Calculated properties

WOF4 [P-1]
functional: PET-MAD (a learned potential that was trained on r2SCAN), at its own relaxed structure and not DFT's
volume: 15 Å3/atom
experiment: WOF4 (C2/m): volume 14.86 Å³/atom (diffraction)

hexagonal CuGeLa3Se7 [P63]
functional: BLYP
volume: 28 Å3/atom
experiment: volume 25.46 Å³/atom (diffraction)

MoSi2-type CuHf2
functional: DFT (r2SCAN)
volume: 18 Å3/atom
experiment: volume 18.64 Å³/atom (diffraction)

B2 TiOs [Pm-3m]
functional: BLYP
volume: 15 Å3/atom
experiment: volume 14.61 Å³/atom (diffraction)

monoclinic GeK4P4S12 [C2/c]
functional: optB86b-vdW
volume: 25 Å3/atom
experiment: volume 25.91 Å³/atom (293 K, diffraction)

monoclinic dithallium tritelluride [Cc]
functional: revPBE
volume: 40 Å3/atom
experiment: volume 32.91 Å³/atom (diffraction)

marcasite chromium diantimonide
functional: r2SCAN+D4
volume: 23 Å3/atom
experiment: volume 22.59 Å³/atom (diffraction)

cubic Laves phase Rh2Sm
functional: DFT-PBEsol
volume: 18 Å3/atom
experiment: volume 17.61 Å³/atom (diffraction)

Y3Ga5O12 [Ia-3d]
functional: RPBE
volume: 12 Å3/atom
experiment: volume 11.55 Å³/atom (diffraction)

rhombohedral praseodymium aluminate [R-3c]
functional: vdW-DF2
volume: 12 Å3/atom
experiment: volume 10.78 Å³/atom (diffraction)

ThCr2Si2-type As2LaPd2
functional: vdW-DF-cx
volume: 19 Å3/atom

chalcopyrite-type zinc tin phosphide, with r2SCAN cell and atomic positions
functional: AFQMC
remark: in a supercell of 8 atoms, carried to the infinite crystal by the RPA
volume: 22 Å3/atom

tetragonal CeK2O8P2 [I41/amd]
functional: PBE0
volume: 16 Å3/atom
experiment: volume 15.86 Å³/atom (diffraction)

cubic perovskite cesium calcium chloride [Pm-3m]
functional: PBE+D3
volume: 31 Å3/atom

hexagonal B2CeCo3 [P6/mmm]
functional: vdW-DF2
volume: 12 Å3/atom
experiment: volume 11.23 Å³/atom (diffraction)

monoclinic BiP2S7Tl2 [C2/c]
functional: LAK
volume: 28 Å3/atom
experiment: volume 25.30 Å³/atom (175 K, diffraction)